Calculated properties

DFT (LDA) predicts that a (111) slab of YGa$_{3}$ [Pm-3m] (7.3 Å thick) has a density of electronic states g(E) within roughly 0.2 eV on either side of the Fermi level of 0.617 states/eV per atom.
HSEsol gives a (110) slab of WPt$_{2}$Ni$_{2}$ [C2/m] (9.5 Å thick) a work function Φ of 5.2 eV.
DFT-HSE06 predicts that a (10-10) slab of Ta$_{2}$NbP$_{3}$ [R32] (4.9 Å thick) has a work function Φ of 4.4 eV.
DFT-PBEsol gives a (100) slab of ZrIn$_{2}$Al [I4/mmm] (10.3 Å thick) a work function Φ of 4.2 eV.
DFT-PBEsol gives a (110) slab of TiRuPtAl [P4mm] (6.6 Å thick) a work function Φ of 4.8 eV.
r2SCAN+rVV10+SOC predicts that titanium monosulfide (TiS) [P-6m2] has a density of electronic states g(E) within roughly 0.4 eV on either side of the Fermi level of 0.268 states/eV per atom.
DFT-HSE06 gives a neutral Ga vacancy in BaMgZn2Ga2 [P-3m1] (24-atom cell, from the pure elements) (remark: doubtful: it includes the strain energy of another functional's geometry) a formation enthalpy of 1.0 eV.
HISS predicts that a (110) slab of Sr$_{2}$CaBN$_{3}$ [P4/mmm] (13.0 Å thick) has a calculated minimum vertical band gap of 1.869 eV.
DFT-HSE06 predicts that a neutral interstitial O atom (O$_{i}$) in Rb$_{2}$HgC$_{4}$N$_{4}$ [I4$_{1}$/amd] (44-atom host supercell) (remark: doubtful: differences from other cells or methods may come from unequal k-meshes, smearings or other settings) has a max. atomic spin moment m$_{s}$ of 1.872 Bohr magnetons.
DFT-r2SCAN predicts that MgZn$_{2}$Hg$_{2}$Se$_{2}$Te$_{3}$ [P1] has a directionally averaged hole effective mass (harmonic mean) of 0.204 m_e.
rigid-ion Morse (force field) gives a (0001) slab of cobalt(II) titanate (CoTiO$_{3}$) [R-3] (18.4 Å thick) a surface energy of 1.0 J m-2.
DFT-r2SCAN gives Sn3InGe11C3 [P1] (close pair) (remark: doubtful: the cells may differ in a second way, such as a distortion that only some of them made, so their differences needn't come from the stated change) an energy change ΔE on forming the pair from isolated defects of -0.144 eV.
DFT-r2SCAN gives Ge substituting for In in Rb2KInF6 [I4/m] (1 in 4) a cell parameter a of 6.333 angstrom, a lattice constant c of 9.221 angstrom, an average distance from the impurity site to the 6 nearest atoms of 1.995 angstrom and a change in cell volume per atom of -0.959 %.
DFT-HSE06 gives BaNbRhAs2 [I-4m2] (remark: doubtful: it includes the strain energy of another functional's geometry) a ΔH$_{f}$ of -1.0 eV atom⁻¹.
CAM-B3LYP gives Ni substituting for Ir in Sr4IrO6 [R-3c] (1 in 4) a net spin magnetic moment per cell of 3 Bohr magnetons.
DFT-PBEsol predicts that Fr$_{2}$Ni$_{3}$Te$_{4}$ [Fmmm] has a ΔH$_{f}$ of -0.4 eV atom⁻¹.
r2SCAN+D3(BJ) predicts that ZrSOI$_{2}$ [P-1] has an average volume per atom of 28 Å³ per atom.
DFT-r2SCAN predicts that TlCoBiCl$_{6}$ [P312] has a total magnetic moment per atom of 0.3 μB per atom.
HSE06+D3(BJ) predicts that S substituting for Se (site 2 of 4) in Mo3VSe8 [Pmm2] (6.25% S) (remark: doubtful: the cells may differ in a second way, such as a distortion that only some of them made, so their differences needn't come from the stated change) has a density of electronic states g(E) within roughly 0.4 eV on either side of the Fermi level of 0.165 states/eV per atom.
WC predicts that Cu$_{2}$Ga$_{2}$TeS$_{3}$ [C2] (remark: doubtful: it includes the strain energy of another functional's geometry) has a ΔE$_{mix}$ vs. I-42d CuGaTe$_{2}$ and I-42d CuGaS$_{2}$ of 32.99 meV atom⁻¹.
SevenNet-0 (machine-learned potential) gives Mn substituting for Mg (MnMg) in Mg$_{2}$Pt [I4/mcm] (1 out of 16) a ΔE$_{sub}$ of 1.0 eV.
DFT-PBEsol predicts that Sb substituting for Pb in α-PbO2 [Pbcn] (1 in 8) has a ΔE$_{sub}$ of -2.6 eV.
r2SCAN+SOC gives Ru substituting for Rh (RuRh) (next to 8 Mg and 4 Rh) in Mg$_{2}$WRh$_{3}$ [P4/mmm] (1 out of 12) a density of electronic states g(E) within roughly 0.4 eV on either side of the Fermi level of 0.665 states/eV per atom.
DFT-PBEsol predicts that Ca$_{2}$Pd$_{6}$Ga [C2/m] (remark: without LO-TO splitting) has a highest Γ-point phonon frequency of 285 cm⁻¹.
rev-vdW-DF2 gives a (10-10) slab of V$_{2}$GaC [P6$_{3}$/mmc] (5.0 Å thick) a work function Φ of 4.6 eV.
In the lab, CaAg2 (Imma) shows a volume of 23.05 Å³/atom (diffraction). PET-OMAD-S (machine-learned potential) predicts that CaAg$_{2}$ [C2/c] has an average volume per atom of 22 Å³ per atom.
rev-vdW-DF2 predicts that a substitutional Si impurity (SiRh) in face-centered cubic rhodium metal (1 out of 27) has a density of electronic states g(E) within roughly 0.4 eV on either side of the Fermi level of 1.322 states/eV per atom.
WC gives Al substituting for Ga (AlGa) (site 3 of 7) in Mg$_{3}$Ga$_{13}$ [Amm2] (1 out of 26) a density of electronic states g(E) within roughly 0.4 eV on either side of the Fermi level of 0.363 states/eV per atom.
DFT-HSE06 predicts that a (100) slab of YIrSi$_{3}$ [I4mm] (8.3 Å thick) (remark: doubtful) has a work function Φ of 4.3 eV.
PET-OMat-S (machine-learned potential) gives a (010) slab of perovskite bismuth indate [Pna2$_{1}$] (8.4 Å thick) a surface energy of 0.8 J m-2.
DFT-HSE06 predicts that W5Mo [P4/mmm] has a density of electronic states g(E) within roughly 0.4 eV on either side of the Fermi level of 0.344 states/eV per atom.
DFT-PBEsol predicts that a neutral interstitial He atom (He$_{i}$) in Ti$_{6}$InBi [Pm-3] (pure-element reservoirs, 32-atom supercell) has a formation enthalpy of 2.6 eV.